## CsFeSi₂O₆ (space group P1)
r²SCAN+U results
net spin moment: 0.00 μB/atom

## LiB₆ (space group Pm3̄m)
PBE results
volume per atom: 10.1 Å³ per atom

## Ho₂CuGe₄O₁₂ (space group P1̄)
r²SCAN results
volume per atom: 13.1 Å³ per atom
measured: volume 13.06 Å³/atom (diffraction)

## chalcopyrite LiGaTe₂
HSE06 with spin-orbit coupling results
HSE06 direct–fundamental gap difference including SOC: 0.18 eV
E_g(HSE06) − E_g(HSE06+SOC): 0.26 eV

## LuAgF₄ (space group P3)
HSE06 results
theoretical smallest direct gap: 4.56 eV
crystal density: 7.77 g/cc
energy relative to competing phases: 17 meV per atom

## MnGa₄ (space group Im3̄m), transition: Néel
PBE force theorem, Monte Carlo results
T_N (magnetic force theorem): 433 K
measured: Néel temperature 393 K (by magnetic susceptibility, on several crystals glued together)

## SrNiO₃ (space group P6₃mc)
PBE results
crystal density: 5.17 g/cc
energy relative to competing phases: -66 meV per atom
energy of cohesion: 4.82 eV/atom

## LiBC (space group P6̄m2)
r²SCAN results
net spin moment: 0.00 μB/atom